Computed values

formula  space group  system  method  volume [Å^3/atom]  measured
HfSi5N8  I-4  -  PET-MAD-S 1.6 (machine-learned potential)  10.5  -
FeSi (iron monosilicide)  P63/mmc  NiAs-type input structure  CHGNet 0.3.0 (machine-learned potential)  11.4  -
BaCuSF (barium copper sulfur fluoride)  P4/nmm  -  PET-MAD-S 1.6 (machine-learned potential)  18.9  -
Ga5AlSb6  P3m1  -  PBEsol  28.6  -
Ti4PtSi3  Pm  uniaxially strained by +3% along [001]  SevenNet-l3i5 (machine-learned potential)  15.9  -
GeSi2C3  P3m1  -  rVV10  12.2  -
In2PAs  P-4m2  -  PBE  28.0  -
MnPbF6  P4/mmm  -  PBE+D3(BJ)  18.8  -
Ga2AlP2As  P3m1  under 4 GPa pressure  PET-OMat-S (machine-learned potential)  20.7  -
Pt2NiAg2Cu7  Pmmm  under 8 GPa pressure  EAM (force field)  12.2  -
SnGeO4  I-4m2  uniaxially strained by +2.4% along [001]  PET-OMAD-S (machine-learned potential)  12.2  -
Cs2LiMnC6N6  Fm-3m  uniaxially strained by -2% along [110]  PBE  19.3  unstrained Cs2LiMnC6N6 (Fm-3m): volume 18.96 Å³/atom (diffraction)